First-principles data

We ran LDA on Al4GaP3Se3 (Pmm2) and found that its heat of formation is -0.66 eV per atom.

We ran PBEsol on ScGaAl2N4 (scandium gallium aluminum nitride) (No. 65) (-1% biaxial strain in the (100) plane) and found that its computed direct band gap is 2.175 eV.

When Tl2PdHgBr6 (thallium palladium mercury bromide) (No. 12) is calculated with mBEEF, the computed VBM–CBM gap is 1.65 eV.

We ran HSE06 on ZnSiP2 (Cm) and found that its average bond length from Zn to its 4 closest atoms is 2.366 Å.

We ran PBEsol on VRh4 (I4/m) and found that its stiffness matrix element C33 is 391.9 GPa, its stiffness matrix element C44 is 192.9 GPa, its polycrystalline Poisson's ratio ν (Hill average) is 0.284, its longitudinal sound velocity vl (polycrystalline) is 6.418 km s⁻¹, its transverse wave speed cT in a polycrystalline solid is 3.525 km s⁻¹ and its elastic-constant Debye temperature TD is 493.3 K.

When KAgH2F4 (No. 97) is calculated with r2SCAN, the computed direct band gap is 3.588 eV.

When Sn4Se3Te (No. 166) (+1.5% biaxial strain in the (0001) plane, other dimensions held) is calculated with r2SCAN (remark: without LO-TO splitting), the highest phonon wavenumber at q = 0 (without LO–TO splitting) is 149 cm-1.

We ran r2SCAN on In2AlBN4 (No. 82) (-1% uniaxial strain along [110]) and found that its energy difference ΔE with respect to the unstrained lattice is 1.015 meV/atom and its uniaxial normal stress (compression negative) is -2.748 GPa.

We ran PBEsol on thallium bismuth disulfide (No. 166) (at 1 GPa) (remark: without LO-TO splitting) and found that its highest phonon wavenumber at q = 0 (without LO–TO splitting) is 240 cm-1.

We ran PBEsol on HfTi5N6 (P-6m2) and found that its room-temperature resistivity is 17.6 uOhm cm.

We ran HISS+SOC on In5GaAs2Sb4 (No. 8) and found that its computed VBM–CBM gap is 0.24 eV.

When Pt6CdAg3 intermetallic (No. 6) (+2.25% biaxial strain in the (010) plane) is calculated with r2SCAN, the cell parameter a is 4.941 Å, the b is 2.763 Å, the cell length c is 12.16 Å, the density is 16.22 g/cm³, the ⟨dNN⟩ is 2.763 Å and the minimum distance from Cd to its nearest neighbors is 2.763 Å.

When Ca2Co3Au (R-3m) is calculated with MACE-MPA-0 (machine-learned potential), the frequency of the lowest Γ-point optical mode (negative values denote imaginary frequencies) is 55.56 cm-1.

When IrAl7 intermetallic (No. 65) is calculated with r2SCAN+D3(BJ)+SOC, the mean atomic volume is 14.8 A^3/atom.

When NbRhCo4 intermetallic (No. 216) is calculated with HSEsol, the net spin moment is 1.31 μ_B/atom.

When CaScSe2 (R-3m) is calculated with r2SCAN, the room-temperature resistivity is 31.3 uOhm cm.

We ran r2SCAN+D3(BJ) on Pt2Al3 intermetallic (No. 164) and found that its ρ × λ parallel to the c axis is 28.80 10⁻¹⁶ Ω m².

When Ag2CuSiTe4 (No. 121) (+3% uniaxial strain along [001], other dimensions held) is calculated with PET-OMAD-S (machine-learned potential), the energy difference ΔE with respect to the unstrained lattice is 5.705 meV/atom and the uniaxial normal stress (compression negative) is 2.134 GPa.

When In3GaPSb3 (No. 6) is calculated with r2SCAN (remark: without LO-TO splitting), the highest phonon wavenumber at q = 0 (without LO–TO splitting) is 284 cm-1.

In experiments on ZnS (10-layer polytype, P63mc) at ambient pressure, the volume is 19.76 Å³/atom (diffraction). When 6H-ZnS (P63mc) (at 4.5 GPa) is calculated with Stillinger-Weber (force field), the mean atomic volume is 18.9 A^3/atom.

When Ca3InO (calcium indium oxide) (No. 221) is calculated with MACE-MPA-0 (machine-learned potential), the Hill shear modulus is 27.07 GPa, the Hill-averaged Young's modulus is 68.72 GPa, the stiffness matrix element C11 is 64.85 GPa, the stiffness matrix element C12 is 42.09 GPa, the stiffness matrix element C44 is 47.73 GPa and the polycrystalline Poisson's ratio ν (Hill average) is 0.269.

We ran PET-OMat-S (machine-learned potential) on VCo2Zn intermetallic (No. 139) and found that its ω_max(Γ) of the simulation cell is 274.1 cm-1.

We ran r2SCAN on Cu3Au-type Ni3Sn (+3% biaxial strain in the (001) plane) (remark: without LO-TO splitting) and found that its highest phonon wavenumber at q = 0 (without LO–TO splitting) is 253 cm-1.

We ran rMS-RPBEl on SnV3CGe3 (No. 156) (on the lattice of SnSi3CGe3) (remark: doubtful: the cell isn't fully relaxed) and found that its density of states within about 0.2 eV of the Fermi energy is 0.498 states/eV per atom, its spin polarisation near the Fermi level is 74.73 % and its largest single-site spin moment (m_max) is 1.594 μ_B.

When PdNi2Al intermetallic (No. 123) (-1% uniaxial strain along [001]) is calculated with HISS, the mean atomic volume is 13.6 A^3/atom.

We ran PET-OMat-S (machine-learned potential) on LaGa3Al4 intermetallic (No. 123) and found that its B0 is 68 GPa.

When CuAl2BiSe2 (copper aluminum bismuth selenide) (No. 119) is calculated with PET-OMAD-S (machine-learned potential), the Hill shear modulus is 21.42 GPa, the Hill-averaged Young's modulus is 57.24 GPa, the stiffness matrix element C11 is 94.17 GPa, the stiffness matrix element C12 is 33.71 GPa, the stiffness matrix element C13 is 49.73 GPa and the stiffness matrix element C33 is 69.88 GPa.

We ran PET-OMAD-S (machine-learned potential) on Ag2ZnSiSe4 (No. 7) and found that its elastic-constant Debye temperature TD is 203.6 K.

We ran evGW@r2SCAN on RbLi2F3 (rubidium lithium fluoride) (No. 139) and found that its computed direct band gap is 12.91 eV.

When SnCu intermetallic (No. 166) is calculated with WC (remark: doubtful: it includes the strain energy of another functional's geometry), the total-energy difference E − E_P63/mmc is 183.2 meV/atom.

When Hf2MoPd intermetallic (No. 225) is calculated with MS2, the density of states within about 0.2 eV of the Fermi energy is 0.382 states/eV per atom and the average Fermi velocity is 4.492 10⁵ m/s.

When BAl5N4P2 (No. 156) is calculated with MS1, the density of states within about 0.4 eV of the Fermi energy is 0.050 states/eV per atom.